Simulation summary

Within DFT-r2SCAN, RuSi₂ (space group Cmce) is found to have a volume of 13.9 Å³ per atom.

Experiment gives Gd2SnS5 (Pbam) a volume of 20.85 Å³/atom (293 K, diffraction). Gd₂SnS₅ (space group Pbam) was studied in r2SCAN+rVV10, where its volume equals 20.9 Å³ per atom.

Within DFT-r2SCAN, TiMn (space group Pm-3m) is found to have a volume of 13.9 Å³ per atom.

Cs₄PtH₄ (space group Pmmm) was studied in r2SCAN+rVV10, where its volume equals 44.0 Å³ per atom.

Y₂RhH₂ (space group I4/mmm) was studied in DFT-r2SCAN, where its volume equals 15.0 Å³ per atom.

KBe₂F₅ (space group P321) was studied in r2SCAN+rVV10, where its volume equals 12.5 Å³ per atom.

double perovskite Cs₂BiInBr₆ (space group Fm-3m) was studied in r2SCAN+rVV10, where its volume equals 39.7 Å³ per atom.

Within DFT-r2SCAN, LiSr₂(BO₃)F₂ (space group P-42₁m) is found to have a volume of 12.2 Å³ per atom.

Within DFT-r2SCAN, PbLuCuS₃ (space group Cmcm) is found to have a volume of 21.0 Å³ per atom.

half-Heusler TaIrGe was studied in r2SCAN+D4, where its volume equals 17.8 Å³ per atom.

In experiments on KCoO2 (P4/nmm), the volume is 14.36 Å³/atom (diffraction). Within r2SCAN+U, KCoO₂ (space group P4/nmm) is found to have a volume of 14.3 Å³ per atom.

SrMg2F6 (space group Fm-3m) was studied in DFT-HSE06, where its volume equals 13.3 Å³ per atom.

Experimentally, CuCrS2 (R3m) has a volume of 16.20 Å³/atom (4 K, diffraction). Within DFT-r2SCAN, CuCrS₂ (space group R3m) is found to have a volume of 16.3 Å³ per atom.

Within r2SCAN+rVV10, TlAcTe2 (space group P63/mmc) is found to have a volume of 40.0 Å³ per atom.

Within DFT-r2SCAN, Ho₉Ti₆TaO₂₈ (space group P1) is found to have a volume of 12.0 Å³ per atom.

Na₂CdCl₄ (space group Pbam) was studied in r2SCAN+rVV10, where its volume equals 23.0 Å³ per atom.

ScTeCl (space group C2/m) was studied in r2SCAN+rVV10, where its volume equals 29.1 Å³ per atom.

As measured, MoTe2 (P63/mmc) has a volume of 24.96 Å³/atom (diffraction). Within optB86b-vdW, 2H-MoTe₂ is found to have a volume of 25.3 Å³ per atom.

In experiments on RhAs (Pnma), the volume is 15.09 Å³/atom (diffraction). Within DFT-r2SCAN, RhAs (space group P6₃/mmc) is found to have a volume of 16.1 Å³ per atom.

Within DFT-r2SCAN, CoNi2Be2Si2 (space group R-3m) is found to have a volume of 10.4 Å³ per atom.

Zr₄Ni₄TlPb₃ (space group P-43m) was studied in DFT-PBEsol, where its volume equals 19.4 Å³ per atom.

Within DFT-r2SCAN, Y2PS (space group R-3m) is found to have a volume of 22.1 Å³ per atom.

Within DFT-r2SCAN, Au₃Bi (space group Pm-3n) is found to have a volume of 20.9 Å³ per atom.

ScRhH (space group Pmma) was studied in DFT-r2SCAN, where its volume equals 12.0 Å³ per atom.

Within r2SCAN+rVV10, Li₂CrCl₆ (space group P312) is found to have a volume of 19.5 Å³ per atom.

Within DFT-r2SCAN, La₅Cu₄P₄O₄Cl₂ (space group I4/mmm) is found to have a volume of 17.8 Å³ per atom.

Within r2SCAN+rVV10, Ac₂CCl₂ (space group R-3m) is found to have a volume of 28.8 Å³ per atom.

Within DFT-r2SCAN, RhSbAs (space group P2₁/c) is found to have a volume of 19.8 Å³ per atom.

Y₆Ir₂Br₇ (space group C2/m) was studied in DFT-PBEsol, where its volume equals 27.4 Å³ per atom.

Zr₂TcOs (space group Fm-3m) was studied in DFT-r2SCAN, where its volume equals 17.5 Å³ per atom.

La₂Ir₂Si₂I (space group I4/mmm) was studied in r2SCAN+rVV10, where its volume equals 23.9 Å³ per atom.

NaAuIn₂ (space group Cmcm) was studied in DFT-r2SCAN, where its volume equals 23.1 Å³ per atom.